DFT results

trigonal In$_4$NP$_2$Sb (space group #156), P3m1-ordered, unlike-pair fraction 30% by MS-PBEl -> average DOS within approximately ±0.4 eV of the Fermi level 0.114 states/eV per atom
C12H14Cl2N2O8 (space group P-1), at 1.5 GPa by HSE06+D3 -> theoretical energy band gap 4.77 eV
triclinic ZrICl (space group #2) by SOGGA11-X (remark: doubtful: it includes the strain energy of another functional's geometry) -> total-energy difference E − E(ordered C2/m) 23.57 meV/atom
trigonal Fe$_2$Al$_3$ (space group #164) by HSE06 hybrid DFT (remark: not the ground state) -> average DOS within approximately ±0.2 eV of the Fermi level 0.199 states/eV per atom, spin polarization around the Fermi energy -17.04 %, largest local spin magnetic moment μ$_{spin}$ 2.622 Bohr magnetons
tetragonal Co$_2$CuAl (space group #123) by PET-OMat-S (machine-learned potential) -> bulk modulus B 171 GPa
monoclinic PbVO$_3$ (space group #11) by DFT (PBEsol) -> cell volume per atom 14.7 Å³ per atom [measured: PbVO3 (P4mm): volume 13.45 Å³/atom (90 K, diffraction)]
triclinic C$_9$H$_5$N (space group #2), -1.5% (010) biaxial strain by rVV10 -> cell volume per atom 10.6 Å³ per atom [measured: unstrained C9H5N (P-1): volume 11.28 Å³/atom (120 K, diffraction)]
orthorhombic LuSe$_5$ (space group #63) by r²SCAN+D3(BJ) -> maximum first-shell bond length around selenium 3.004 angstrom
monoclinic Ta$_2$V$_2$CrRh (space group #8) by optB88-vdW (remark: doubtful: it includes the strain energy of another functional's geometry) -> ΔE$_f$ -0.15 eV per atom
NbSi (space group Cmmm) by WC -> average DOS within approximately ±0.4 eV of the Fermi level 0.527 states/eV per atom
TiO$_2$(B) (space group #12), ε = +1% along [100], all other strain components zero by DFT (PBEsol) -> average electron effective mass 2.04 m₀ [measured: unstrained TiO2 (anatase, I41/amd): electron mass 1 m_e (approximate)]
orthorhombic Zr$_3$Co$_4$Ge$_4$ (space group #71) by r2SCAN meta-GGA -> cell volume per atom 14.8 Å³ per atom
monoclinic KMgPO$_4$ (space group #14) by DFT (PBEsol) -> cell volume per atom 14.8 Å³ per atom
monoclinic Y$_2$Zn$_2$Cu (space group #12), in the La$_2$Zn$_2$Cu lattice by DFT (PBEsol) -> Debye temperature (elastic) 225.8 K
rhombohedral LiClF$_6$ (space group #148) by DFT (PBEsol) -> E$_{onset}$ (α = 10 μm⁻¹) 3.135 eV, reflectance at 589 nm 12.30 %, real refractive index (589 nm) 2.080, k (589 nm) 0.000, real refractive index (193 nm) 3.122, k (193 nm) 1.115
trigonal CsCaBiBr$_6$ (space group #162) by r2SCAN meta-GGA -> total-energy difference E − E(ordered P312) 67.22 meV/atom